Calculated properties

Crystal  Space group  Case  measured  Theory  Unit-cell parameter a [Å]  Lattice parameter c [Å]  Volumetric mass density [g cm⁻³]  avg. NN distance rNN [Å]
AgFeO2 (silver iron oxide)  P63/mmc  spin-parallel state  AgFeO2 (P63/mmc): a = 3.039, c = 12.395 Å; AgFeO2 (delafossite, R-3m): density 6.39 g/cm³ (single crystal, Berman balance in toluene)  PBEsol  2.820  12.55  7.519  1.967